HfMoTi2O8 (space group Cmm2)
functional: PET-OMat-S (machine-learned potential)
remark: without LO-TO splitting
highest zone-center phonon: 772 cm⁻¹

rutile TiO2, -1% biaxial strain in the (001) plane
functional: PBEsol
remark: without LO-TO splitting
highest zone-center phonon: 813 cm⁻¹
observed: unstrained TiO2 (rutile, P42/mnm): highest zone-centre phonon = 826 cm⁻¹ (B2g, highest Raman-active mode)

ZrMoN2 (space group P-6m2, No. 187), +0.5% biaxial strain in the (0001) plane
functional: PBEsol
remark: without LO-TO splitting
highest zone-center phonon: 600 cm⁻¹

γ-CuBr (space group F-43m), +3% biaxial strain in the (001) plane
functional: GFN1-xTB (tight binding)
remark: without LO-TO splitting
highest zone-center phonon: 166 cm⁻¹
observed: unstrained CuBr (F-43m): highest zone-centre phonon = 138 cm⁻¹ (single crystal, 80 K, Raman)

CsRbPb2Br6 (space group P4/mmm)
functional: SevenNet-0 (machine-learned potential)
remark: without LO-TO splitting
highest zone-center phonon: 154 cm⁻¹

wurtzite CdSe (space group P63mc), +3% uniaxial strain along [11-20]
functional: Stillinger-Weber (force field)
remark: without LO-TO splitting
highest zone-center phonon: 257 cm⁻¹

WC-type NbN (space group P-6m2), +2% biaxial strain in the (0001) plane
functional: optB88-vdW
remark: without LO-TO splitting
highest zone-center phonon: 503 cm⁻¹

Pb2F2ClBr (space group P4mm, No. 99)
functional: PBE
remark: without LO-TO splitting
highest zone-center phonon: 267 cm⁻¹

BiSbSeTe2, two-dimensional structure
functional: PET-OMAD-S (machine-learned potential)
remark: without LO-TO splitting
highest zone-center phonon: 183 cm⁻¹

CuGaO2 (space group R3m, No. 160)
functional: SevenNet-l3i5 (machine-learned potential)
remark: without LO-TO splitting
highest zone-center phonon: 564 cm⁻¹
observed: CuGaO2 (rhombohedral delafossite, R-3m): highest zone-centre phonon = 729 cm⁻¹ (Raman spectroscopy)

InGaAlSb3 (space group P3m1, No. 156)
functional: PET-MAD-S 1.6 (machine-learned potential)
remark: without LO-TO splitting
highest zone-center phonon: 313 cm⁻¹

CrS2, two-dimensional structure
functional: PBE
remark: without LO-TO splitting
highest zone-center phonon: 504 cm⁻¹

Hf2ZrS6 (space group P-3m1, No. 164), +0.75% uniaxial strain along [1-100]
functional: r²SCAN+D3(BJ)
remark: without LO-TO splitting
highest zone-center phonon: 353 cm⁻¹

Li2NbBiO6 (space group R3, No. 146)
functional: SevenNet-0 (machine-learned potential)
remark: without LO-TO splitting
highest zone-center phonon: 681 cm⁻¹

ordered Cd0.5Zn0.5Se (space group R3m, No. 160), +2% biaxial strain in the (0001) plane
functional: PBEsol
remark: without LO-TO splitting
highest zone-center phonon: 208 cm⁻¹

W3Ge2Si4 (space group Cm, No. 8)
functional: PET-OMat-S (machine-learned potential)
remark: without LO-TO splitting
highest zone-center phonon: 398 cm⁻¹

Sr4ZrO6 (space group R-3c)
functional: rigid-ion Morse (force field)
remark: without LO-TO splitting
highest zone-center phonon: 738 cm⁻¹

InAlNSb (space group P3m1, No. 156), +1% uniaxial strain along [0001]
functional: PET-OMat-S (machine-learned potential)
remark: without LO-TO splitting
highest zone-center phonon: 635 cm⁻¹

BaPbTiSnO6 (space group I-4, No. 82)
functional: MACE-MPA-0+D3(BJ) (machine-learned potential)
remark: without LO-TO splitting
highest zone-center phonon: 722 cm⁻¹

Al2S3 (space group R-3c, No. 167), +1% biaxial strain in the (0001) plane
functional: SevenNet-l3i5 (machine-learned potential)
remark: without LO-TO splitting
highest zone-center phonon: 402 cm⁻¹

Cs2SeBr6 (space group Fm-3m, No. 225), -1% biaxial strain in the (001) plane
functional: PBEsol
remark: without LO-TO splitting
highest zone-center phonon: 218 cm⁻¹

Ga4PAs3 (space group P-43m), on the lattice of In4PAs3
functional: r2SCAN
remark: without LO-TO splitting
highest zone-center phonon: 244 cm⁻¹

Ag2CoAl (space group P3m1, No. 156)
functional: PET-OMat-S (machine-learned potential)
remark: without LO-TO splitting
highest zone-center phonon: 318 cm⁻¹

SrGaGeH (space group P3m1, No. 156), -1% biaxial strain in the (10-10) plane
functional: PBEsol
remark: without LO-TO splitting
highest zone-center phonon: 1106 cm⁻¹

TiS2 (space group P-3m1, No. 164), -2.4% biaxial strain in the (0001) plane
functional: GFN1-xTB (tight binding)
remark: doubtful: it relaxed to a cell whose proportions differ from the given one's by over 8%; without LO-TO splitting
highest zone-center phonon: 324 cm⁻¹

GaCrP (space group P-62m)
functional: PET-OMat-S (machine-learned potential)
remark: without LO-TO splitting
highest zone-center phonon: 369 cm⁻¹

GaN (space group P-6m2)
functional: r²SCAN+rVV10
remark: without LO-TO splitting
highest zone-center phonon: 740 cm⁻¹
observed: GaN (F-43m): highest zone-centre phonon = 552 cm⁻¹

L12 MgAg3 (space group Pm-3m, No. 221)
functional: EAM (force field)
remark: without LO-TO splitting
highest zone-center phonon: 275 cm⁻¹

SrCaAsI (space group Pmm2, No. 25)
functional: r2SCAN
remark: without LO-TO splitting
highest zone-center phonon: 240 cm⁻¹

SnCSi6 (space group R3m, No. 160)
functional: PET-OMat-S (machine-learned potential)
remark: without LO-TO splitting
highest zone-center phonon: 567 cm⁻¹

MgZnSe2 (space group P-4m2), +1% biaxial strain in the (100) plane
functional: PET-MAD-S 1.6 (machine-learned potential)
remark: without LO-TO splitting
highest zone-center phonon: 304 cm⁻¹

SnO, two-dimensional structure
functional: vdW-DF-cx
remark: without LO-TO splitting
highest zone-center phonon: 585 cm⁻¹